DFT results

We ran MACE-MPA-0 (machine-learned potential) on Pt7Si4 (space group Imm2) and found that its volume is 15 Å³/atom.
We ran optB88-vdW on LiNb2O5 (space group Cmmm) (uniaxial strain ∥ [010]: +1.5%) and found that its volume is 12 Å³/atom.
When TiTa3Nb2C3 (space group Cm) (+2% equibiaxial strain in (001)) is calculated with r2SCAN, the volume is 14 Å³/atom.
When Cs5AgTe3 (space group P-62m) is calculated with PBE, the volume is 57 Å³/atom.
We ran r2SCAN on RbKNb2O6 (space group P4/mmm) (uniaxial strain ∥ [001]: -1.6%) and found that its volume is 13 Å³/atom.
We ran PET-OMat-S (machine-learned potential) on PbSiC2 (space group P3m1) (-0.5% equibiaxial strain in (10-10)) and found that its volume is 14 Å³/atom.
When Ta3Al5 (space group Pmmm) is calculated with PET-OMAD-S (machine-learned potential), the volume is 16 Å³/atom.
When beta-Sn3N4 (space group P63/m) (uniaxial strain ∥ [0001]: +1.5%) is calculated with PET-MAD-S 1.6 (machine-learned potential), the volume is 17 Å³/atom.
When In4Ga2PNAs4 (space group C222) is calculated with LDA, the volume is 23 Å³/atom.
We ran PET-MAD-S 1.6 (machine-learned potential) on WReO6 (space group P4/mmm) and found that its volume is 13 Å³/atom.
We ran PET-OMAD-S (machine-learned potential) on D023 Pd3Tl (+1% equibiaxial strain in (110)) and found that its volume is 16 Å³/atom.
We ran PBE on CoAl2 (space group P-3m1) (NSP calculation) and found that its volume is 14 Å³/atom.
We ran PBE on Os2BSb (space group P21) and found that its volume is 16 Å³/atom.
When Fe (space group I4/mmm) (-1.5% equibiaxial strain in (001)) is calculated with PBEsol, the volume is 10 Å³/atom. As measured, unstrained Fe (Im-3m) has a volume of 11.77 Å³/atom (300 K, diffraction).
We ran PET-OMat-S (machine-learned potential) on MnCo (space group Pm-3m) (-3% equibiaxial strain in (111)) and found that its volume is 11 Å³/atom.
We ran rev-vdW-DF2 on MgSnSe2 (space group P4mm) and found that its volume is 27 Å³/atom.